Task: estimate the DFT-PBEsol result for Ta3SbO10 (Pm) (+0.8% uniaxial strain along [100]) (remark: doubtful).
Answer: direction-averaged hole mass m_h (harmonic mean) 4.670 m_0

Q: What does vdW-DF-C09 give for La2AuAl3Si3 (Amm2, No. 38) (under an applied pressure of 1 GPa)?
A: The DOS within ~0.2 eV of E_F is 0.517 states/eV per atom.

Q: What does SevenNet-l3i5 (machine-learned potential) give for ZrTa2Fe (P4/mmm)?
A: The G_H is 23.83 GPa, the E_Hill is 68.12 GPa, the elastic stiffness constant C11 is 195.6 GPa, the elastic stiffness constant C12 is 152.7 GPa, the elastic stiffness constant C13 is 146.9 GPa and the elastic stiffness constant C33 is 173.9 GPa.

Task: estimate the DFT-PBEsol result for NaBrF2 (R-3m) (remark: doubtful: the cell is unstable against strain in DFT).
Answer: elastic stiffness constant C11 -59.57 GPa, elastic stiffness constant C12 83.12 GPa, elastic stiffness constant C13 17.50 GPa, elastic stiffness constant C33 143.9 GPa and elastic stiffness constant C44 -94.13 GPa

Task: estimate the DFT-PBE result for Ti2PBr (P-6m2, No. 187) ((0001) plane strained biaxially by -1%).
Answer: V/N 16.8 Å³/atom

Task: estimate the DFT-PBEsol result for C14 Laves phase TiFe2 (P63/mmc) (+1% uniaxial strain along [11-20]).
Answer: a-axis lattice constant 4.634 Å, lattice constant c 7.607 Å, mass density 7.443 g/cm³, avg. NN distance r_NN 2.422 Å, shortest Fe–neighbor distance in the first coordination shell 2.257 Å and maximum distance from Fe to its first-shell neighbors 2.400 Å
In the lab, unstrained TiFe2 (P63/mmc) shows a = 4.785, c = 7.799 Å (diffraction).

Task: estimate the DFT-PBE result for θ-Al2O3 (C2/m) (+1.5% uniaxial strain along [010]) (remark: doubtful).
Answer: direction-averaged hole mass m_h (harmonic mean) 4.746 m_0

Task: estimate the PET-OMAD-S+D3(BJ) (machine-learned potential) result for NaSbF6 (Fm-3m, No. 225) (+0.8% [110] uniaxial strain).
Answer: strain energy per atom 0.045 meV per atom and σ (uniaxial, tension positive) 0.107 GPa